Relaxed structures from a DFT study of interstitial Mn in BP (F-43m)

They can include metastable forms and reference structures, such as a clean host or a free molecule. Learned potentials proposed many of the starting structures, and made any amorphous part.

A periodic cell (B27MnP27, charge +1), relaxed in DD-RSH-CAM with forces of up to 0.15 eV/Å left:
55
Lattice="-6.8043 0 6.8043 0 6.8043 6.8043 -6.8043 6.8043 0" pbc="T T T"
B -0.032 2.246 2.259
B -2.291 4.529 2.277
B -4.576 6.788 2.26
P -3.424 3.398 3.403
P -5.694 5.666 3.402
P -7.958 7.934 3.401
B -2.291 2.264 4.542
B -4.558 4.53 4.542
B -6.827 6.799 4.54
B -0.035 4.546 4.56
B -9.054 4.576 4.583
B -2.274 6.784 4.56
B -4.6 9.027 4.586
P -5.693 3.399 5.67
P -7.942 5.683 5.688
P -3.425 5.663 5.67
P -10.228 7.934 5.669
P -5.71 7.914 5.687
P -7.96 10.2 5.669
B -4.574 2.248 6.798
B -6.825 4.525 6.814
B -2.274 4.546 6.799
B -9.103 6.8 6.813
B -4.55 6.798 6.813
B -0.022 6.799 6.811
B -6.826 9.075 6.813
B -2.274 9.051 6.826
B -4.575 11.352 6.826
P -7.959 3.398 7.938
P -10.228 5.665 7.939
P -5.706 5.68 7.925
P -12.498 7.931 7.932
P -7.947 7.92 7.923
P -3.425 7.933 7.939
P -10.229 10.202 7.85
P -5.693 10.202 7.939
P -7.958 12.472 7.933
B -4.592 4.569 9.034
B -9.058 9.027 9.038
B -6.827 6.8 9.092
B -2.271 6.812 9.064
B -4.556 9.07 9.082
B -6.816 11.352 9.064
P -7.961 5.663 10.205
P -10.23 7.846 10.207
P -5.691 7.935 10.205
P -12.581 10.195 10.21
Mn -10.229 10.206 10.189
P -7.877 10.204 10.209
P -10.224 12.557 10.206
B -4.573 6.814 11.363
B -6.812 9.052 11.364
P -7.959 7.932 12.475
P -12.498 12.472 12.475
P -10.23 10.2 12.561

A periodic cell (B27MnP27, net moment 3 μB), relaxed in DD-RSH-CAM:
55
Lattice="-6.8043 0 6.8043 0 6.8043 6.8043 -6.8043 6.8043 0" pbc="T T T"
B -2.271 0.011 2.267
B -0.041 2.248 2.267
B -6.808 4.546 2.267
B -2.292 4.53 2.276
B -4.577 6.784 2.267
P -3.424 3.397 3.402
P -5.696 5.67 3.401
P -7.956 7.929 3.401
B -2.29 2.262 4.544
B -4.558 4.532 4.544
B -2.282 6.787 4.548
B -6.811 2.259 4.551
B -0.038 4.536 4.551
B -9.013 4.608 4.589
B -6.826 6.799 4.553
B -4.64 8.991 4.59
P -5.693 3.396 5.669
P -7.939 5.687 5.703
P -3.419 5.666 5.668
P -10.234 7.933 5.668
P -5.713 7.912 5.703
P -7.959 10.203 5.669
B -4.573 2.252 6.793
B -6.82 4.527 6.822
B -2.275 4.543 6.793
B -9.103 6.805 6.821
B -4.55 6.793 6.821
B -0.022 6.799 6.81
B -6.832 9.072 6.823
B -2.282 9.065 6.815
B -4.566 11.338 6.815
P -10.228 10.201 7.822
P -7.962 3.393 7.937
P -10.234 5.662 7.937
P -5.697 5.673 7.934
P -12.499 7.934 7.935
P -7.956 7.926 7.934
P -3.418 7.936 7.937
P -5.69 10.206 7.937
P -7.957 12.469 7.935
B -4.592 4.554 9.033
B -9.06 9.045 9.033
B -6.826 6.799 9.085
B -4.556 9.069 9.08
P -7.961 5.664 10.207
P -10.254 7.842 10.214
P -5.691 7.935 10.207
P -12.591 10.18 10.214
Mn -10.228 10.201 10.202
P -7.866 10.223 10.213
P -10.202 12.561 10.214
B -4.566 6.812 11.352
P -7.961 7.937 12.465
P -10.229 10.201 12.524
P -12.496 12.466 12.465

A periodic cell (B27MnP27, charge -1, net moment 2 μB), relaxed in DD-RSH-CAM:
55
Lattice="-6.8043 0 6.8043 0 6.8043 6.8043 -6.8043 6.8043 0" pbc="T T T"
B -2.262 2.261 0.019
B -4.542 4.54 0.018
B -6.804 6.802 0.006
B -2.257 0.011 2.268
B -4.535 2.267 2.275
B -6.795 4.543 2.268
B -2.268 4.534 2.275
B -4.547 6.79 2.268
B -6.813 9.062 2.269
P -3.402 3.4 3.403
P -5.675 5.671 3.394
P -7.934 7.934 3.394
B -6.796 2.264 4.55
B -4.538 4.536 4.543
B -6.804 6.802 4.541
B -9.07 9.069 4.543
B -6.813 11.341 4.55
B -9.028 4.582 4.601
B -11.343 6.813 4.551
B -2.265 6.792 4.551
B -4.579 9.024 4.603
P -5.672 3.396 5.67
P -7.925 5.681 5.68
P -3.398 5.67 5.67
P -10.21 7.936 5.67
P -5.683 7.925 5.68
P -7.937 10.209 5.67
B -4.543 2.259 6.797
B -6.803 4.532 6.814
B -2.261 4.541 6.798
B -9.074 6.804 6.814
B -4.534 6.801 6.814
B -6.805 9.073 6.814
P -7.936 3.394 7.936
P -10.213 5.67 7.936
P -5.676 5.673 7.931
P -12.474 7.937 7.934
P -7.932 7.932 7.931
P -3.396 7.935 7.935
P -10.206 10.204 7.852
P -5.672 10.211 7.936
P -7.939 12.472 7.934
B -4.571 4.576 9.036
B -9.039 9.028 9.036
B -6.804 6.803 9.082
P -7.937 5.669 10.21
P -10.213 7.856 10.195
P -5.671 7.936 10.21
P -12.55 10.199 10.196
Mn -10.206 10.205 10.196
P -7.863 10.211 10.197
P -10.199 12.553 10.195
P -7.943 7.941 12.47
P -12.47 12.468 12.47
P -10.207 10.204 12.552

A periodic cell (B27MnP27, charge +3, net moment 2 μB), relaxed in DD-RSH-CAM with forces of up to 0.11 eV/Å left:
55
Lattice="-6.8043 0 6.8043 0 6.8043 6.8043 -6.8043 6.8043 0" pbc="T T T"
B -2.25 2.251 0.006
B -4.553 4.548 0.008
B -6.804 6.802 0.008
B -2.254 0.025 2.249
B -0.017 2.25 2.248
B -4.55 6.777 2.249
B -4.534 2.271 2.269
B -6.79 4.549 2.251
B -2.268 4.529 2.268
P -3.401 3.401 3.405
P -5.667 5.661 3.408
P -7.941 7.943 3.409
B -2.27 2.272 4.535
B -4.533 4.529 4.534
B -6.803 6.803 4.519
B -4.557 0.025 4.558
B -6.79 2.249 4.559
B -9.003 4.625 4.569
B -0.016 4.554 4.562
B -2.248 6.778 4.556
B -4.611 8.983 4.567
P -5.666 3.401 5.674
P -7.906 5.7 5.706
P -3.403 5.661 5.672
P -10.205 7.944 5.673
P -5.7 7.906 5.707
P -7.943 10.203 5.676
B -4.555 2.249 6.792
B -6.8 4.525 6.804
B -2.249 4.554 6.791
B -9.084 6.806 6.804
B -4.524 6.798 6.804
B -6.807 9.08 6.806
P -10.2 10.198 7.834
P -7.939 3.404 7.942
P -10.202 5.66 7.942
P -5.687 5.691 7.925
P -12.476 7.932 7.942
P -7.915 7.909 7.927
P -3.406 7.945 7.942
P -5.669 10.201 7.945
P -7.938 12.478 7.943
B -4.571 4.582 9.009
B -9.034 9.019 9.005
B -6.801 6.799 9.087
P -7.939 5.66 10.208
P -10.208 7.818 10.218
P -5.669 7.945 10.207
P -12.581 10.201 10.225
Mn -10.216 10.208 10.229
P -7.841 10.208 10.223
P -10.203 12.596 10.221
P -7.933 7.929 12.483
P -12.478 12.48 12.484
P -10.202 10.205 12.567

A periodic cell (B27MnP27, charge -3), relaxed in DD-RSH-CAM:
55
Lattice="-6.8043 0 6.8043 0 6.8043 6.8043 -6.8043 6.8043 0" pbc="T T T"
B -6.804 6.802 0.011
B -2.266 4.537 2.273
B -4.528 6.807 2.286
B -6.798 9.08 2.287
P -3.402 3.4 3.399
P -5.679 5.675 3.406
P -7.932 7.927 3.406
B -6.812 2.271 4.541
B -4.538 4.538 4.547
B -11.338 6.798 4.54
B -2.269 6.806 4.54
B -9.07 9.067 4.547
B -6.796 11.333 4.541
B -9.024 4.589 4.636
B -6.804 6.803 4.557
B -4.574 9.009 4.633
P -5.666 7.942 5.649
P -5.675 3.407 5.674
P -7.942 5.665 5.65
P -3.407 5.674 5.673
P -10.201 7.932 5.673
P -7.933 10.198 5.675
B -9.08 2.277 6.804
B -6.809 4.556 6.807
B -9.05 6.798 6.804
B -4.558 6.809 6.803
B -6.799 9.05 6.808
B -11.337 9.076 6.819
B -9.077 11.334 6.818
B -4.526 11.327 6.804
P -7.931 3.408 7.924
P -10.199 5.674 7.922
P -5.67 5.669 7.918
P -12.469 7.942 7.946
P -7.939 7.938 7.92
P -3.408 7.931 7.922
P -10.207 10.205 7.929
P -5.677 10.197 7.923
P -7.945 12.466 7.946
B -4.606 4.611 9.044
B -9.01 8.993 9.048
B -6.804 6.804 9.053
B -4.538 9.068 9.076
B -6.811 11.328 9.09
B -9.082 13.6 9.09
P -7.934 5.671 10.202
P -10.192 7.929 10.2
P -5.674 7.935 10.202
P -12.477 10.221 10.194
Mn -10.207 10.213 10.2
P -7.935 10.19 10.198
P -10.223 12.479 10.198
P -7.946 7.945 12.467
P -10.205 10.204 12.483
P -12.466 12.463 12.466

A periodic cell (B27MnP27, charge -3, net moment 2 μB), relaxed in DD-RSH-CAM with forces of up to 0.12 eV/Å left:
55
Lattice="-6.8043 0 6.8043 0 6.8043 6.8043 -6.8043 6.8043 0" pbc="T T T"
B -2.262 2.261 0.032
B -4.542 4.54 0.032
B -6.804 6.802 0.005
B -2.266 0.013 2.269
B -4.537 2.265 2.287
B -0.014 2.264 2.27
B -6.79 4.537 2.27
B -2.266 4.536 2.288
B -4.539 6.787 2.27
P -3.402 3.4 3.389
P -5.668 5.665 3.387
P -7.941 7.939 3.387
B -4.534 4.532 4.547
B -6.804 6.803 4.537
B -9.074 9.073 4.547
B -4.546 0.016 4.551
B -6.789 2.256 4.552
B -0.015 4.544 4.552
B -9.035 4.571 4.611
B -2.257 6.785 4.551
B -4.57 9.031 4.61
P -5.672 3.395 5.66
P -7.927 5.679 5.677
P -3.398 5.669 5.661
P -10.211 7.936 5.661
P -5.681 7.926 5.678
P -7.936 10.21 5.661
B -4.54 2.263 6.797
B -6.802 4.533 6.821
B -2.265 4.538 6.797
B -9.073 6.805 6.821
B -4.536 6.8 6.821
B -6.806 9.072 6.821
P -7.94 3.401 7.932
P -10.205 5.667 7.93
P -5.685 5.682 7.924
P -12.471 7.939 7.931
P -7.924 7.923 7.924
P -3.402 7.939 7.929
P -10.207 10.205 7.858
P -5.669 10.204 7.932
P -7.942 12.47 7.931
B -4.593 4.597 9.057
B -6.804 6.803 9.094
B -9.018 9.008 9.059
P -7.938 5.667 10.199
P -10.192 7.849 10.189
P -5.67 7.939 10.2
P -12.56 10.219 10.19
Mn -10.207 10.206 10.192
P -7.853 10.191 10.192
P -10.222 12.561 10.188
P -7.943 7.94 12.46
P -12.47 12.468 12.46
P -10.206 10.204 12.56

A periodic cell (B27MnP27, charge -2, net moment 1 μB), relaxed in DD-RSH-CAM with forces of up to 0.12 eV/Å left:
55
Lattice="-6.8043 0 6.8043 0 6.8043 6.8043 -6.8043 6.8043 0" pbc="T T T"
B -2.263 2.261 0.027
B -4.542 4.54 0.027
B -6.804 6.803 0.005
B -2.263 0.012 2.269
B -4.538 2.265 2.284
B -0.011 2.261 2.27
B -6.793 4.539 2.27
B -2.267 4.536 2.284
B -4.541 6.788 2.269
P -3.402 3.4 3.393
P -5.669 5.666 3.39
P -7.94 7.939 3.39
B -4.544 0.013 4.547
B -6.793 2.259 4.548
B -4.535 4.533 4.543
B -0.011 4.542 4.548
B -6.804 6.802 4.535
B -2.26 6.788 4.547
B -9.073 9.072 4.544
B -9.033 4.573 4.606
B -4.575 9.032 4.607
P -5.672 3.394 5.663
P -7.925 5.681 5.681
P -3.397 5.669 5.664
P -10.212 7.936 5.664
P -5.683 7.924 5.681
P -7.936 10.211 5.663
B -4.54 2.263 6.796
B -6.802 4.531 6.819
B -2.264 4.538 6.796
B -9.074 6.805 6.819
B -4.534 6.8 6.819
B -6.806 9.074 6.818
P -7.939 3.399 7.936
P -10.208 5.667 7.934
P -5.682 5.679 7.927
P -12.471 7.939 7.934
P -7.926 7.926 7.927
P -3.401 7.938 7.934
P -10.206 10.205 7.858
P -5.67 10.206 7.936
P -7.941 12.47 7.934
B -4.583 4.591 9.052
B -6.804 6.802 9.089
B -9.026 9.014 9.052
P -7.938 5.666 10.203
P -10.198 7.852 10.189
P -5.67 7.938 10.202
P -12.554 10.212 10.193
Mn -10.206 10.205 10.194
P -7.858 10.197 10.193
P -10.215 12.557 10.189
P -7.943 7.941 12.464
P -12.469 12.469 12.465
P -10.206 10.204 12.56

A periodic cell (B27MnP27, charge +1, net moment 2 μB), relaxed in DD-RSH-CAM:
55
Lattice="-6.8043 0 6.8043 0 6.8043 6.8043 -6.8043 6.8043 0" pbc="T T T"
B -2.272 0.017 2.264
B -0.025 2.247 2.264
B -2.289 4.528 2.277
B -4.575 6.778 2.264
P -3.424 3.398 3.402
P -5.698 5.663 3.401
P -7.953 7.936 3.402
B -2.289 2.265 4.541
B -4.56 4.529 4.541
B -6.826 6.799 4.548
B -0.024 4.542 4.555
B -9.034 4.61 4.598
B -2.275 6.782 4.552
B -4.619 8.988 4.6
P -5.698 3.395 5.663
P -7.936 5.69 5.708
P -3.422 5.664 5.662
P -10.23 7.934 5.663
P -5.718 7.907 5.708
P -7.955 10.203 5.662
B -4.576 2.248 6.783
B -6.817 4.526 6.821
B -2.271 4.546 6.782
B -9.106 6.805 6.82
B -4.547 6.793 6.819
B -0.022 6.799 6.812
B -6.835 9.073 6.821
B -2.278 9.061 6.823
B -4.57 11.342 6.822
P -10.228 10.202 7.811
P -7.956 3.396 7.941
P -10.229 5.66 7.939
P -5.699 5.678 7.932
P -12.494 7.93 7.932
P -7.953 7.921 7.931
P -3.424 7.938 7.939
P -5.697 10.203 7.941
P -7.963 12.473 7.932
B -4.564 4.562 9.014
B -9.087 9.038 9.015
B -6.827 6.799 9.088
B -4.558 9.071 9.082
B -6.822 11.352 9.069
P -7.957 5.659 10.205
P -10.248 7.837 10.221
P -5.696 7.939 10.204
P -12.57 10.178 10.227
Mn -10.23 10.202 10.191
P -7.886 10.223 10.225
P -10.209 12.567 10.219
B -4.573 6.817 11.357
B -6.823 9.056 11.359
P -7.963 7.932 12.474
P -10.229 10.201 12.54
P -12.493 12.472 12.474

A periodic cell (B27MnP27, charge +1, net moment 4 μB), relaxed in DD-RSH-CAM:
55
Lattice="-6.8043 0 6.8043 0 6.8043 6.8043 -6.8043 6.8043 0" pbc="T T T"
B -2.277 2.256 0.024
B -0.042 2.256 2.263
B -2.291 4.531 2.279
B -4.568 6.783 2.263
P -3.424 3.397 3.401
P -5.69 5.664 3.398
P -7.962 7.935 3.398
B -2.291 2.265 4.541
B -4.556 4.53 4.541
B -6.826 6.799 4.536
B -6.809 2.252 4.563
B -0.04 4.542 4.563
B -9.024 4.595 4.601
B -2.275 6.784 4.561
B -4.629 9.003 4.601
P -5.691 3.398 5.668
P -7.934 5.694 5.695
P -3.421 5.663 5.666
P -10.231 7.936 5.666
P -5.718 7.905 5.695
P -7.961 10.201 5.668
B -4.575 2.25 6.785
B -6.823 4.528 6.815
B -2.273 4.544 6.785
B -9.103 6.803 6.814
B -4.55 6.796 6.815
B -0.022 6.799 6.82
B -6.829 9.07 6.815
B -4.571 11.343 6.828
P -10.228 10.201 7.808
P -7.963 3.4 7.939
P -10.227 5.662 7.939
P -5.708 5.685 7.921
P -12.496 7.937 7.939
P -7.944 7.913 7.921
P -3.425 7.937 7.939
P -5.69 10.199 7.939
P -7.961 12.466 7.939
B -4.6 4.562 9.003
B -9.053 9.036 9.003
B -6.826 6.799 9.088
B -2.28 6.815 9.067
B -4.558 9.068 9.083
B -6.806 11.342 9.067
P -7.96 5.664 10.207
P -10.232 7.835 10.219
P -5.692 7.935 10.208
P -12.599 10.199 10.219
Mn -10.228 10.202 10.202
P -7.858 10.204 10.219
P -10.225 12.568 10.219
B -4.573 6.814 11.365
P -7.958 7.934 12.477
P -12.499 12.469 12.477
P -10.228 10.201 12.558

A periodic cell (B27MnP27, net moment 1 μB), relaxed in DD-RSH-CAM with forces of up to 0.14 eV/Å left:
55
Lattice="-6.8043 0 6.8043 0 6.8043 6.8043 -6.8043 6.8043 0" pbc="T T T"
B -0.028 2.25 2.265
B -2.29 4.531 2.278
B -4.576 6.788 2.265
P -3.424 3.397 3.403
P -5.697 5.667 3.399
P -7.955 7.931 3.399
B -2.288 2.262 4.541
B -4.559 4.532 4.541
B -6.825 6.8 4.546
B -0.03 4.537 4.552
B -9.055 4.572 4.6
B -2.281 6.787 4.552
B -4.593 9.025 4.6
P -5.694 3.398 5.668
P -7.945 5.678 5.689
P -3.422 5.665 5.667
P -10.229 7.933 5.667
P -5.702 7.92 5.69
P -7.957 10.2 5.668
B -4.573 2.25 6.791
B -6.823 4.526 6.817
B -2.275 4.544 6.79
B -9.1 6.801 6.816
B -4.55 6.796 6.817
B -0.023 6.8 6.808
B -6.828 9.071 6.817
B -2.281 9.06 6.825
B -4.571 11.345 6.827
P -10.227 10.201 7.836
P -7.959 3.395 7.941
P -10.231 5.665 7.941
P -5.697 5.672 7.933
P -12.498 7.932 7.932
P -7.957 7.929 7.933
P -3.42 7.934 7.941
P -5.695 10.204 7.942
P -7.959 12.471 7.933
B -4.577 4.559 9.028
B -9.077 9.041 9.034
B -6.826 6.801 9.083
B -2.275 6.809 9.07
B -4.558 9.068 9.083
B -6.821 11.349 9.07
P -7.958 5.665 10.207
P -10.236 7.854 10.205
P -5.695 7.935 10.208
P -12.568 10.19 10.21
Mn -10.235 10.206 10.186
P -7.889 10.209 10.209
P -10.217 12.546 10.209
B -4.568 6.81 11.356
B -6.818 9.061 11.358
P -7.964 7.936 12.471
P -12.495 12.467 12.47
P -10.229 10.206 12.552
